DFT results

tungstenite (tungsten disulfide) (space group No. 194), 2D sheet, 5-layer by r2SCAN+rVV10 → electron affinity χ 4.1 eV [observed: WS2 (R3m): electron affinity = 3.62 eV (film, 1 layer, inverse photoemission with UPS)]